DFT results

revPBE+D3(BJ) run on 2H-gallium antimonide, (0001)-plane biaxial strain: +0.5% (remark: doubtful: the gap is so narrow that the bands may be crossed or inverted) finished: computed minimum direct band gap = 0.134 eV [measured: GaSb (P63mc): band gap = 0.84 eV (nanostructure, monochromated valence EELS onset)]
Tersoff (force field) run on GeSi2 (I-4m2), -2% uniaxial strain along [001] finished: energy difference ΔE with respect to the unstrained lattice = 2.649 meV per atom, longitudinal stress in uniaxial tension (+) or compression (−) = -2.006 GPa